Calculated properties

| Compound | Space group | System | Theory | Remark | Result | experiment |
|---|---|---|---|---|---|---|
| K1 P6 Rb1 | I422, no. 97 | - | DFT (PBEsol) | - | heat of formation 0.16 eV/atom | - |
| carbon | R-3m, no. 166 | - | DFT (LDA) | - | volume per atom 8.9 Å3/atom | C (Fd-3m): volume = 5.67 Å³/atom (323 K, diffraction) |
| carbon dioxide | Pbcn, no. 60 | under 4.5 GPa | r2SCAN+D3(BJ) | - | volume per atom 11.3 Å3/atom | CO2 (Pa-3) at ambient pressure: volume = 14.82 Å³/atom (150 K, diffraction) |
| Cd4 O8 Si1 Sn1 | P2/m, no. 10 | - | DFT (r2SCAN) | - | electron band mass 0.20 m₀ | - |
| Ag4 Au2 Sn3 | P-1, no. 2 | - | OFR2 | - | density of states within about 0.2 eV of the Fermi energy 0.329 states/eV per atom | - |
| LaBiIn2O6 | Pmn21 | - | DD-PBE0 | - | photon energy at which the absorption coefficient reaches 10 μm⁻¹ 4.649 eV; optical reflectance for 589 nm light 15.69 %; 589 nm refractive index 2.312; optical extinction coefficient at a wavelength of 589 nm 0.000; 193 nm refractive index 2.625; optical extinction coefficient at a wavelength of 193 nm 1.266 | - |
| C4H6O2 | P2_1/c, no. 14 | under 3 GPa | r2SCAN+D3(BJ) | - | computed smallest direct gap 5.365 eV | - |
| Ir2 Si1 | Fm-3m, no. 225 | - | hybrid DFT (HSE06) | - | density of states within about 0.2 eV of the Fermi energy 0.593 states/eV per atom; average electron speed at the Fermi level 8.384 10⁵ m/s | - |
| Fe5 Si1 Sn2 | Cmmm, no. 65 | - | DFT (PBEsol) | not the ground state | spin polarisation near the Fermi level 14.46 %; largest atomic spin magnetic moment 2.590 Bohr magnetons | - |
| cubic sodium tantalum oxide | Pm-3m, no. 221 | - | DFT (PBEsol) | doubtful | hole eff. mass (directional harmonic avg.) 1.608 m₀ | - |
| CF2OS | P21/c | -1.5% biaxial strain in the (010) plane | r2SCAN+rVV10 | - | electron band mass 3.15 m₀ | - |
| Cu1 P2 U1 | I4/mmm, no. 139 | - | HISS | - | density of states within about 0.2 eV of the Fermi energy 0.200 states/eV per atom; spin polarisation near the Fermi level 31.41 %; largest atomic spin magnetic moment 1.832 Bohr magnetons | - |
| S2 Sc1 Sr1 | R-3m, no. 166 | - | PET-OMAD-S (machine-learned potential) | - | stiffness matrix element C44 66.06 GPa; Hill-averaged Poisson ratio 0.245; longitudinal wave velocity of the polycrystalline aggregate 5.985 km/s; transverse sound velocity v_t of the polycrystalline aggregate 3.477 km/s; Debye temperature derived from elastic moduli 417.2 K | - |
| Pd1 Pt1 Si2 | Pmc2_1, no. 26 | - | DFT (r2SCAN) | - | bulk modulus B_0 176 GPa | - |
| Cl2 Po1 | P4/mmm, no. 123 | initial space group P4/mmm | HISS | - | density of states within about 0.2 eV of the Fermi energy 0.414 states/eV per atom; average electron speed at the Fermi level 8.817 10⁵ m/s | - |
| elpasolite cesium sodium scandium chloride | - | same cell size and shape as Cs2NaTbCl6 | mTASK | doubtful | electron band mass 5.47 m₀ | - |
| chalcopyrite zinc silicon phosphide | - | -0.8% biaxial strain parallel to (001) | hybrid DFT (HSE06) | - | lattice parameter a 5.360 angstrom; lattice parameter c 10.54 angstrom; ρ_calc 3.409 g/cm³; mean NN distance 2.280 angstrom; shortest P–neighbor distance in the first coordination shell 2.250 angstrom; longest P–X distance (X = first-shell neighbor) 2.369 angstrom | unstrained ZnSiP2 (chalcopyrite, I-42d): a = 5.398 Å (X-ray diffraction), density = 3.35 g/cm³ (pycnometric) |
| Cu4 Ge1 Se4 Si1 Te4 Zn2 | Amm2, no. 38 | - | MACE-MPA-0 (machine-learned potential) | without LO-TO splitting | maximum zone-center phonon frequency (no LO-TO splitting) 337 cm^-1 | - |
| SmSnO | P4/nmm | - | PBEsol+SOC | - | density of states within about 0.2 eV of the Fermi energy 2.772 states/eV per atom; largest atomic spin magnetic moment 5.138 Bohr magnetons; largest single-atom μ_orb (magnitude) 2.178 Bohr magnetons | - |
| Cd4 Se3 Te1 | Cm, no. 8 | +2.4% biaxial strain parallel to (100) | HSE06@PBE | - | computed smallest direct gap 1.106 eV | - |
| Al1 Ni3 U2 | P6_3/mmc, no. 194 | - | DFT (PBEsol) | - | lattice parameter a 5.143 angstrom; lattice parameter c 7.627 angstrom; ρ_calc 12.91 g/cm³; mean NN distance 2.507 angstrom; shortest U–neighbor distance in the first coordination shell 2.628 angstrom; longest U–X distance (X = first-shell neighbor) 3.197 angstrom | - |
| CAsF5N2OSe2 | P21/c | on the lattice of CAsF5N2OS2 | r2SCAN+rVV10 | doubtful | hole eff. mass (directional harmonic avg.) 4.379 m₀ | - |
| C2 Ca1 O6 Pb1 | R-3, no. 148 | - | DFT (r2SCAN) | - | volume per atom 13.5 Å3/atom | - |
| silicon | C2/m, no. 12 | +3.6% biaxial (010) strain at constant perpendicular cell length | hybrid DFT (HSE06) | - | mean NN distance 2.389 angstrom; shortest Si–neighbor distance in the first coordination shell 2.360 angstrom; longest Si–X distance (X = first-shell neighbor) 2.502 angstrom | - |